Simulation summary

PBEsol run on Al₂Cu₂Co [No. 44] finished: atomic volume = 12.3 Å^3/atom
PBE run on InGaAl2Sb4 [P1], P1 order with 50% unlike pairs finished: atomic volume = 31.6 Å^3/atom
PBEsol run on Hf2NbVN4 [C2/m], -0.8% uniaxial strain along [010] finished: atomic volume = 10.5 Å^3/atom
PBE+D4 run on sinoite (Si₂N₂O), under biaxial strain of +3.6% in the (010) plane finished: atomic volume = 12.5 Å^3/atom [experimental value: unstrained Si2N2O (Cmc21): volume = 11.82 Å³/atom (diffraction)]
PET-OMAD-S (machine-learned potential) run on ordered Ga₀.₅In₀.₅As₀.₅Sb₀.₅ [No. 12], 2 GPa finished: atomic volume = 21.8 Å^3/atom
MACE-MPA-0 (machine-learned potential) run on GeS [R3m], -1% uniaxial strain along [0001] finished: atomic volume = 20.9 Å^3/atom [experimental value: unstrained GeS (Pnma): volume = 20.48 Å³/atom (diffraction)]
PBEsol run on ordered Zr₀.₂₅Ti₀.₇₅Si₀.₇₅Ge₀.₂₅ [No. 6] finished: atomic volume = 15.5 Å^3/atom
PBEsol+D3(BJ) run on InS [No. 187] finished: atomic volume = 24.4 Å^3/atom [experimental value: InS (Pnnm): volume = 23.29 Å³/atom (diffraction)]
MACE-MPA-0 (machine-learned potential) run on Al2PAs [R3m], +0.5% uniaxial strain along [0001] finished: atomic volume = 22.0 Å^3/atom
LDA run on SiO2 [P6222] finished: atomic volume = 13.5 Å^3/atom [experimental value: volume = 13.23 Å³/atom (diffraction)]
PET-OMAD-S (machine-learned potential) run on SrC₂N₂S₂ [No. 15], under biaxial strain of -2% in the (001) plane finished: atomic volume = 18.1 Å^3/atom [experimental value: unstrained SrC2N2S2 (C2/c): volume = 19.12 Å³/atom (diffraction)]
CHGNet 0.3.0 (machine-learned potential) run on LiInO2 [I41/amd] finished: atomic volume = 11.5 Å^3/atom
PBE run on ordered Mg₀.₇₅Hg₀.₂₅O [No. 65], under biaxial strain of -1.5% in the (100) plane finished: atomic volume = 10.9 Å^3/atom
PET-OMat-S (machine-learned potential) run on LaPt₂GeSn [No. 25], under uniaxial strain of -3% in the [001] direction finished: atomic volume = 21.6 Å^3/atom
PET-OMat-S (machine-learned potential) run on SnLi₂O₃ [No. 15] finished: atomic volume = 10.1 Å^3/atom
PBE run on AlLaMgO₄ [No. 107] finished: atomic volume = 12.3 Å^3/atom
Buckingham (force field) run on TiO₂-B, under biaxial strain of -3% in the (001) plane finished: atomic volume = 11.4 Å^3/atom [experimental value: unstrained TiO2 (P42/mnm): volume = 10.40 Å³/atom (diffraction)]
GFN1-xTB (tight binding) run on NbMoS4 [P-3m1] (remark: doubtful: it relaxed to a cell whose proportions differ from the given one's by over 8%) finished: atomic volume = 17.0 Å^3/atom
PET-MAD-S 1.6 (machine-learned potential) run on ordered PbS₀.₅Se₀.₂₅Te₀.₂₅ [No. 10], under biaxial strain of -1% in the (001) plane finished: atomic volume = 29.2 Å^3/atom
PET-MAD-S 1.6 (machine-learned potential) run on ZnNa₂Ge [No. 63] finished: atomic volume = 22.9 Å^3/atom [experimental value: volume = 23.45 Å³/atom (167 K, diffraction)]
LDA run on L10 CuNi, under biaxial strain of -2.4% in the (001) plane finished: atomic volume = 10.3 Å^3/atom
MACE-MPA-0 (machine-learned potential) run on FeNi [No. 166] finished: atomic volume = 11.4 Å^3/atom [experimental value: FeNi (P4/mmm): volume = 11.49 Å³/atom (diffraction)]
LDA run on InNi₂Sb [No. 4], 6 GPa finished: atomic volume = 15.0 Å^3/atom
PBE+D3(BJ) run on TaMoS4 [Pm] finished: atomic volume = 17.8 Å^3/atom